Calculated properties

1. ordered Hf$_{0.5}$Zr$_{0.5}$N (P$\bar{6}$m2): PBE length of lattice vector a 3.171 Å, lattice parameter c 5.469 Å, density 10.38 g/cc, mean nearest-neighbor separation 2.278 Å, distance from hafnium to the closest atom in its first coordination shell 2.272 Å, distance from hafnium to the furthest atom in its first coordination sphere 2.272 Å
2. K4PCl (R-3m): PBEsol E$_{form}$ -0.76 eV atom⁻¹
3. lead silicide (PbSi$_{9}$) (I$\bar{4}$), under +3.6% shear between [110] and [001]: HSE06@PBE computed lowest direct bandgap 1.508 eV
4. Fe2PtPd (P4/mmm), -3% biaxial strain in the (100) plane: r2SCAN electronic density of states near the Fermi level (within about 0.2 eV) 0.552 states/eV per atom, ⟨v$_{F}$⟩ 4.722 10⁵ m/s, degree of spin polarisation around E$_{F}$ -57.61 %, largest local magnetic moment (spin contribution) 3.163 μB
5. rutile HfO$_{2}$: LDA B$_{0}$ 243 GPa [measured: HfO2 (PbCl2 type, Pnma): bulk modulus 340 GPa]
6. AsS (Fm$\bar{3}$m): PBE volume per atom 19.3 Å³ per atom [measured: AsS (P21/c): volume 24.94 Å³/atom (293 K, diffraction)]
7. beta-Ge3N4 (P63/m), started as P63: PET-OMAD-S (machine-learned potential) total-energy difference E − E_P63/m 0.00 meV atom⁻¹
8. 2H-CuInO2 (P63/mmc): PBEsol length of lattice vector a 3.310 Å, lattice parameter c 11.54 Å, density 6.380 g/cc, mean nearest-neighbor separation 1.915 Å, distance from indium to the closest atom in its first coordination shell 2.185 Å, distance from indium to the furthest atom in its first coordination sphere 2.185 Å
9. ordered In$_{0.5}$Ga$_{0.25}$Al$_{0.25}$Sb$_{0.25}$As$_{0.75}$ (Pmm2), uniaxial strain ε = +1% along [010]: HSE06 computed band gap 0.95 eV
10. Sr2HfRuO6 (I4/m): RPBE magnetic moment per atom 0.20 μB per atom
11. vanadium sulfide (VS$_{2}$), two-dimensional crystal: PET-OMat-S (machine-learned potential) (remark: without LO-TO splitting) highest optical phonon frequency at Γ 429 cm⁻¹
12. hafnium cobalt germanide (Hf$_{4}$Co$_{7}$Ge$_{6}$) (Im$\bar{3}$m), ε$_{biax}$ = -1.2% in the (110) plane: PBEsol volume per atom 13.5 Å³ per atom
13. ordered W$_{0.5}$Mo$_{0.5}$S$_{1.75}$Se$_{0.25}$ (P3m1), ε$_{biax}$ = -1% in the (0001) plane: LDA harmonic average of the effective mass of holes over crystal directions 0.937 mₑ
14. ordered GaP$_{0.5}$Sb$_{0.5}$ (P3m1): SevenNet-0 (machine-learned potential) volume per atom 24.9 Å³ per atom
15. ordered Hf$_{0.25}$Ti$_{0.75}$O$_{2}$ (Cmmm), ε$_{biax}$ = -3% in the (100) plane: GLLB-SC harmonic average of the effective mass of holes over crystal directions 2.093 mₑ
16. intermetallic TiRu$_{2}$Al (Fm$\bar{3}$m), in the TiNi$_{2}$Al lattice: r2SCAN B$_{0}$ 344 GPa
17. Sr2RuNbO6 (I4/m), -1.5% biaxial strain in the (001) plane: r2SCAN electronic density of states near the Fermi level (within about 0.2 eV) 0.258 states/eV per atom, degree of spin polarisation around E$_{F}$ -99.58 %, largest local magnetic moment (spin contribution) 0.613 μB
18. ordered Mg$_{0.5}$Cd$_{0.25}$Zn$_{0.25}$O (P4/mmm): PBEsol E$_{form}$ -1.92 eV atom⁻¹
19. Sr2BiNbO6 (Pmm2): r2SCAN effective mass of electrons 1.85 mₑ
20. lutetium silver zinc phosphide (LuAgZnP$_{2}$) (P3m1): PBEsol E$_{form}$ -0.67 eV atom⁻¹
21. NiAs-type SnAu, uniaxial strain ε = -1% along [1$\bar{1}$00]: PBE volume per atom 23.8 Å³ per atom [measured: unstrained SnAu (P63/mmc): volume 22.35 Å³/atom (diffraction)]
22. InB3N2As2 (R3m), at 8 GPa: GFN1-xTB (tight binding) volume per atom 11.5 Å³ per atom
23. cadmium cobalt oxide (CdCo$_{3}$O$_{4}$) (Pm$\bar{3}$m): PBE (remark: not the ground state) electronic density of states near the Fermi level (within about 0.2 eV) 1.511 states/eV per atom, degree of spin polarisation around E$_{F}$ -86.01 %, largest local magnetic moment (spin contribution) 2.527 μB
24. barium tin titanium oxide (BaSnTi$_{2}$O$_{6}$) (Imm2): GW (G₀W₀@PBE) computed lowest direct bandgap 3.540 eV
25. β-GaN, pressurized to 4.5 GPa: HSE06 computed lowest direct bandgap 2.983 eV [measured: GaN (zincblende, F-43m) at ambient pressure: band gap 3.3 eV (0 K)]
26. rhombohedral ScCuO$_{2}$: r2SCAN volume per atom 12.7 Å³ per atom [measured: volume 12.75 Å³/atom (diffraction)]
27. MgCuO2 (P4mm): rev-vdW-DF2 lowest ω$_{opt}$(Γ) (< 0 if imaginary) -218.9 cm⁻¹
28. ordered Ba$_{0.5}$Sr$_{0.5}$RuO$_{3}$ (Fm$\bar{3}$m), -1.5% biaxial (111) strain at constant perpendicular cell length: PBEsol electronic density of states near the Fermi level (within about 0.2 eV) 0.585 states/eV per atom, degree of spin polarisation around E$_{F}$ 5.96 %, largest local magnetic moment (spin contribution) 0.686 μB, E$_{strain}$ 8.175 meV atom⁻¹, mean in-plane stress σ$_{∥}$ (positive = tensile) -6.648 GPa
29. ordered AlTe$_{0.25}$Se$_{0.375}$S$_{0.375}$ (Cm): PET-OMat-S+D3(BJ) (machine-learned potential) volume per atom 24.8 Å³ per atom
30. V (Im$\bar{3}$m): PBE volume per atom 13.5 Å³ per atom [measured: volume 13.73 Å³/atom (diffraction)]
31. Al5BN3P3 (Cm): LDA electronic density of states near the Fermi level (within about 0.4 eV) 0.061 states/eV per atom
32. mercury zinc telluride (HgZn$_{2}$Te$_{3}$) (P6$_{3}$mc): PBE harmonic average of the effective mass of holes over crystal directions 0.112 mₑ